According to HSE06, a Na2CdGeO4(100) slab (space group I-4) (slab thickness = 7.7 Å) has a computed band gap E_g of 3.17 eV.
At the SOGGA11 level, Sb substituting for Sn (next to 6 Se) in HfSnS2Se2 (space group P3m1) (1 in 8) (remark: doubtful: the moment doesn't fit the electron count, so bands are partly filled on this k-mesh) shows a total magnetic moment per cell of 0.554 μB and a maximum local spin moment of 0.075 μB.
According to r2SCAN+D3(BJ), SiTeI (space group C2/m) has a unit-cell parameter a of 15.09 Å, a b-axis lattice constant of 3.912 Å, a cell parameter along the c axis of 8.014 Å and a β (conventional cell) of 115.5 deg.
According to optB88-vdW, a sheet of HfPt2S6 (space group R-3) (3 layers) has a CBM depth below vacuum of 4.84 eV.
According to BEEF-vdW, the Ga_{Zn} defect in Co3ZnC (space group R-3m) (1-in-7 replacement) (remark: doubtful: it includes the strain energy of another functional's geometry) has a substitutional energy of -0.45 eV.
At the LDA+U level, a CdNiF4(010) slab (space group Cmmm) (slab thickness = 10.4 Å) shows an E_surf of 0.71 J m⁻².
At the HSE06 level, a neutral Se vacancy (site 2 of 4) in MgZn2Se2Te (space group P3m1) (48-atom cell, from the pure elements) shows a formation energy E_f of 3.97 eV.
At the HISS level, the (11-20) surface of BaIrNiCu (space group R3m) (4.2 Å film) (remark: doubtful: it includes the strain energy of another functional's geometry) shows an E_surf of 1.01 J m⁻².
At the r2SCAN level, a Ti4Fe2As3(010) slab (space group Amm2) (slab thickness = 22.1 Å) (remark: doubtful) shows an average nearest-neighbor distance of 2.496 Å, a film thickness t from the outermost nuclear positions of 21.60 Å and a smallest interatomic separation of 2.379 Å.
At the r2SCAN+rVV10 level, Mn3Se4Te2 (space group P3m1) shows a near-Fermi-level density of states (DOS, window half-width ≈ 0.4 eV) of 0.355 states/eV per atom, a near-E_F spin polarization of 70.38 % and a maximum local spin moment of 3.574 μB.
At the HSE06 level, an ordered Cd0.8Hg0.2O(100) slab (space group C2/m) (slab thickness = 19.3 Å) (remark: doubtful) shows a computed minimum direct energy gap of 0.510 eV.
At the HSE06 level, a neutral Ni vacancy (site 4 of 4) in La3YNi8 (space group Cm) (36-atom cell, from the pure elements) (remark: doubtful: it includes the strain energy of another functional's geometry) shows a formation energy E_f of 1.61 eV.
According to HSE06, the neutral Vac_{As} defect in ordered NbAs0.25P0.75 (space group Pc) (32-atom cell, chemical potentials of the pure elements) (remark: doubtful: it includes the strain energy of another functional's geometry) has a formation energy E_f of 4.22 eV.
At the r2SCAN+SOC level, the (11-20) surface of CaYPt4Sn2 (space group P-6m2) (9.0 Å film) (remark: doubtful) shows a near-Fermi-level density of states (DOS, window half-width ≈ 0.2 eV) of 0.453 states/eV per atom.
According to r2SCAN, a sheet of ZrSnTe4 has a workfunction of 5.50 eV.
According to PBEsol, Mn2ZnO6 (space group P-31m) has a bulk modulus B of 163 GPa.
According to r2SCAN, a TiTaMo2(010) slab (space group Cmcm) (slab thickness = 8.9 Å) has an E_surf of 2.52 J m⁻².
According to r2SCAN+D3(BJ), ordered Ba2As0.5P0.5 (space group P4/mmm) has a near-Fermi-level density of states (DOS, window half-width ≈ 0.2 eV) of 0.604 states/eV per atom.
According to LDA, the neutral Vac_{P} defect (next to 4 Al) in GaAl2P3 (space group P3m1) (24-atom cell, chemical potentials of the pure elements) has a formation energy E_f of 3.98 eV.
At the LAK level, a MgHf2O5(001) slab (space group Cmcm) (slab thickness = 10.4 Å) shows an ionization energy of 5.73 eV.
According to r2SCAN, the (10-10) surface of CoAg (space group P-3m1) (7.0 Å film) has an E_surf of 1.08 J m⁻².
According to HISS, NbRuCo (space group P63/mmc) has a near-Fermi-level density of states (DOS, window half-width ≈ 0.2 eV) of 0.417 states/eV per atom.
At the PET-OMat-S (machine-learned potential) level, Co2Pd2Ni (space group R3m) shows an elastic constant C44 of 61.38 GPa, a ν_H of 0.320, a longitudinal wave velocity of the polycrystalline aggregate of 5.303 km/s, a S-wave velocity of the polycrystalline material of 2.727 km/s and an elastic-constant Debye temperature T_D of 388.5 K.
According to HSE06, SrPdIn4 (space group Cmcm) has a near-Fermi-level density of states (DOS, window half-width ≈ 0.4 eV) of 0.333 states/eV per atom, a Hill-averaged shear modulus G_H of 28.01 GPa, an E_Hill of 71.57 GPa, a ν_H of 0.278, a longitudinal wave velocity of the polycrystalline aggregate of 3.534 km/s and a S-wave velocity of the polycrystalline material of 1.961 km/s.
At the PBEsol+DMFT level, the Y_{Nb} defect in NbWV2S8 (space group P3m1) (1-in-4 replacement) shows a maximum long-time d-shell magnetic moment in the paramagnetic phase of 0.541 μB and a largest instantaneous d-electron local moment of 1.829 μB.
According to r2SCAN, Rb3KZn2Ge2 (space group Pm) has a unit-cell parameter a of 6.594 Å, a b-axis lattice constant of 6.307 Å and a cell parameter along the c axis of 6.823 Å.
At the HSE06 level, the neutral Si_{Pt} defect in PtNi2Si3 (space group R3m) (calculated in a cell of 24 atoms) shows a near-Fermi-level density of states (DOS, window half-width ≈ 0.4 eV) of 0.276 states/eV per atom.
At the r2SCAN+SOC level, RhAl2 (space group P-62m) shows a mean atomic volume of 14.3 Å³ per atom.
When RbAuI4O12 (C2) is measured, the band gap is 2.5 eV. At the HSE06 level, RbAuI4O12 (space group P1) shows a computed maximum bandgap in the neighbourhood of the Fermi energy of 3.808 eV and a computed occupied-unoccupied gap of 3.808 eV.
At the r2SCAN level, the Zn_{Ga} defect in Ga2SiS (space group I-42d) (1-in-20 replacement) shows a total magnetic moment per cell of 1 μB and a maximum local spin moment of 0.133 μB.
According to HSE06, a CaScSe2(110) slab (space group P4/mmm) (slab thickness = 5.6 Å) has a near-Fermi-level density of states (DOS, window half-width ≈ 0.2 eV) of 0.373 states/eV per atom.
According to HSE06, RbKN6 (space group I422) has a Hill-averaged shear modulus G_H of 10.54 GPa, an E_Hill of 26.73 GPa, a KN3–RbN3 mixing energy (I4/mcm endmembers as reference) of 4.012 meV per atom, a ν_H of 0.268, a longitudinal wave velocity of the polycrystalline aggregate of 3.743 km/s and a S-wave velocity of the polycrystalline material of 2.106 km/s.